Calculated properties

r²SCAN run on beta-Zr2N2S, +2.25% shear strain between [1-100] and [11-20] finished: static permittivity = 21.7
HSE06@PBE run on InTe (space group P6_3/mmc), -3.6% biaxial strain in the (0001) plane, other dimensions held finished: theoretical band gap = 0.75 eV [observed: InTe (P63/mmc): band gap = 2.1 eV (film, 1 layer, scanning tunnelling spectroscopy)]
r²SCAN run on Zr2TiS6 (space group Immm) (remark: doubtful: it includes the strain energy of another functional's geometry) finished: energy of formation = -1.35 eV per atom
vdW-DF-cx run on InAlTe3 (space group Cm) (remark: doubtful: it includes the strain energy of another functional's geometry) finished: energy of formation = -0.30 eV per atom
GGA-PBEsol run on TiSiO4 (space group P2) (remark: without LO-TO splitting) finished: top optical phonon = 1114 cm⁻¹
GGA-PBEsol run on FeSe (space group P6_3/mmc), +0.75% uniaxial strain along [1-100] finished: volume = 14.8 Å³ per atom [observed: unstrained FeSe (P63/mmc): volume = 17.02 Å³/atom (diffraction)]
HSE run on TiAsCl (space group P3m1), +3% biaxial strain in the (0001) plane finished: theoretical smallest direct gap = 1.817 eV
GGA-PBEsol run on monoclinic GaAlO3 (space group C2/m), -2% biaxial strain in the (001) plane finished: hole mass (harmonic mean over directions) = 2.761 m_e, energy relative to the unstrained cell = 9.500 meV/atom, mean in-plane stress, positive in tension = -7.204 GPa